A sheet of CaTlSCl (two layers, turned 180°, Tl over S) was studied in HSE06 hybrid DFT (remark: doubtful), where its electron affinity equals 6.1 eV. Within SevenNet-0 (machine-learned potential), Co₂Ta (Fd3̄m, #227) is found to have a volume of 13 Å³/atom. Experiment gives it a volume of 12.59 Å³/atom (diffraction).